Computed values

Crystal  Space group  System  Method  Remark  Volume [Å³ per atom]  measured
WO3  Cmcm  -  DFT (PBE)  -  14  WO3 (P21/c): volume 13.22 Å³/atom (diffraction)
cubic BaTiO3  Pm-3m  -3% biaxial strain in the (110) plane  DFT (PBE)  -  12  unstrained BaTiO3 (Pm-3m): volume 13.61 Å³/atom (diffraction)
Ce₂ZrSe₆  P3̄m1  -  SevenNet-0 (machine-learned potential)  doubtful: it relaxed to a cell whose proportions differ from the given one's by over 8%  26  -
Al₄NPAs₂  Cm  +1.5% biaxial strain in the (001) plane  DFT (PBEsol)  -  19  -
ordered Sc₀.₇₅Al₀.₂₅N  Cmmm  +1% uniaxial strain along [001]  CHGNet 0.3.0 (machine-learned potential)  -  11  -
In₄PAsSb₂  I4̄  -1.5% biaxial strain in the (001) plane  DFT-LDA  -  29  -
sphalerite-type cadmium selenide  -  -  PET-OMAD-S (machine-learned potential)  -  28  CdSe (P63mc): volume 28.05 Å³/atom (diffraction)
LiAgSnSb₂  P4̄m2  -  WC  -  28  -
Th2Co17  R-3m  -1.5% uniaxial strain along [11-20]  DFT (PBEsol)  -  12  -
LiCuBr₂  P4̄m2  -  PBE+D4  -  22  -
SrSc₂PbO₆  P4/mmm  at 3 GPa  PW91  -  14  -
BST50  Fm3̄m  +1% biaxial strain in the (001) plane  rigid-ion Morse (force field)  -  13  -
HfTi2VO8  Pm  +0.8% uniaxial strain along [100]  r2SCAN meta-GGA  -  11  -
Hf2Zr2C3N  R3m  -0.75% uniaxial strain along [0001]  MACE-MPA-0 (machine-learned potential)  -  13  -
CaSnSe₂  R3̄m  +1.5% biaxial strain in the (11-20) plane  SevenNet-l3i5 (machine-learned potential)  -  28  -
Cs₂FI  R3̄m  at 6 GPa  MACE-MPA-0 (machine-learned potential)  -  32  -